Calculated properties

Ti₃S₃Se₂Te in R3, rhombohedral
functional: HSE06+D3(BJ)
calculated electronic band gap: 0.00 eV

ScAgS2 in R-3m
functional: HSE06
calculated electronic band gap: 2.45 eV

PbCdSe₂ in P4/nmm, tetragonal
functional: PBEsol
calculated electronic band gap: 0.00 eV

ScAu₄ in I4/m, tetragonal, +0.8% [110] uniaxial strain
functional: PBEsol
calculated electronic band gap: 0.00 eV

TaNbAs₄ in P1, triclinic
functional: r2SCAN
calculated electronic band gap: 0.00 eV

Ti3Mo in Immm, on the lattice of V3Mo
functional: HISS
calculated electronic band gap: 0.00 eV

BaCaZnS₃ in Cmcm, orthorhombic
functional: PBEsol+D3(BJ)
calculated electronic band gap: 2.04 eV

Pb₆S₂Se₃Te in P2/m, monoclinic
functional: PBEsol
remark: doubtful: the gap is so narrow that the bands may be crossed or inverted
calculated electronic band gap: 0.13 eV

SnSe₂ in Fd3̄m, cubic
functional: DD-r2SCANH
calculated electronic band gap: 1.33 eV
expt.: SnSe2 (P-3m1): band gap 1.23 eV (piezoreflectance and absorption)

Li₂O in Fm3̄m, cubic, (110)-plane biaxial strain: +0.8%
functional: r2SCAN+D3(BJ)-ATM
calculated electronic band gap: 5.75 eV
expt.: unstrained Li2O (Fm-3m): band gap 8.0 eV

La₄Au₂O in I4/mmm, tetragonal
functional: HSE06
calculated electronic band gap: 0.00 eV

W2Nb2GeSi7 in P4mm
functional: HSEsol
calculated electronic band gap: 0.00 eV

Mn4Al3In in I4/mmm
functional: r2SCAN
calculated electronic band gap: 0.00 eV

CrTiSi₃C₅ in P3m1, trigonal, (0001)-plane biaxial strain: -0.5%
functional: LDA
calculated electronic band gap: 0.00 eV

CsAgTe in P4/nmm, tetragonal
functional: PBEsol
calculated electronic band gap: 0.89 eV

Rb₃ClBr₂ in Immm, orthorhombic
functional: HSE12
calculated electronic band gap: 5.89 eV

BaCaIn₂Al₂Te₈ in P422, tetragonal, (001)-plane biaxial strain: -2%
functional: HSE06
calculated electronic band gap: 1.31 eV

Li2Sr2PAs in P-6m2
functional: rSCAN
calculated electronic band gap: 1.65 eV

Ga2S2Se in I41md
functional: HSE06
calculated electronic band gap: 3.52 eV

Al4Te3SeAt4 in P1, at 0.5 GPa
functional: HSE06+D3
calculated electronic band gap: 1.97 eV

Sc₂Au₂SnGe in P4̄m2, tetragonal
functional: HSE12
calculated electronic band gap: 0.51 eV

HfZrSe₂Te₂ in Cm, monoclinic, (100)-plane biaxial strain: -1.5%
functional: HSE06+D3(BJ)
calculated electronic band gap: 0.00 eV

LiLu₂NbO₆ in R3, rhombohedral, at the lattice parameters of LiSc₂NbO₆
functional: PBEsol
calculated electronic band gap: 3.79 eV

AgHg₂GaTe₄ in I4̄2m, tetragonal, (001)-plane biaxial strain: -2.4%
functional: HSE06
calculated electronic band gap: 0.53 eV

Li₃MoO₃F₃ in R3, rhombohedral, (0001)-plane biaxial strain: -1%
functional: LDA
calculated electronic band gap: 3.99 eV

In₃Al₂P₃As₂ in Imm2, orthorhombic, biaxially strained by +2% in the (001) plane, cell otherwise fixed
functional: r2SCANh
calculated electronic band gap: 1.57 eV

Al₅C₃N in P6₃mc, hexagonal, (0001)-plane biaxial strain: -2%
functional: r2SCAN
calculated electronic band gap: 1.10 eV
expt.: unstrained Al5C3N (alloy, P63/mmc): band gap 2.2 eV

InNbO₄ in P2/c, monoclinic
functional: HSE06
calculated electronic band gap: 4.81 eV

CaGeBr₄ in C2/m, monoclinic, at the lattice parameters of CaGeCl₄
functional: HSE06
calculated electronic band gap: 3.13 eV

MoSe₂ in Pnnm, orthorhombic
functional: PBEsol+DMFT
calculated electronic band gap: 0.00 eV
expt.: MoSe2 (P63/mmc): band gap 1.09 eV

HfZrLiAg in P4mm, tetragonal
functional: HSE06
calculated electronic band gap: 0.00 eV

Sb₂S₃ in P2₁/c, monoclinic
functional: HISS
calculated electronic band gap: 2.56 eV
expt.: Sb2S3 (orthorhombic, Pnma): band gap 1.72 eV (298 K, direct)